Computed values

hybrid DFT (HSE06) gives hexagonal LaCl3 (space group P6_3/m, #176) ((0001) in-plane biaxial strain of -1.5%) a calculated bandgap of 5.8 eV. Experiment gives unstrained LaCl3 (P63/m) a band gap of 7.0 eV. MS2 predicts that C15 SrIr2 has a volume of 19 Å3/atom. LAK gives GaInN2 (space group P-4m2) an electron band mass of 0.09 m_e. DFT (r2SCAN) predicts that B2 MgAg (space group Pm-3m) (at 5 GPa) has an electron-phonon coupling strength λ of 0.199 and a 300 K electron mean free path of 30.19 nm.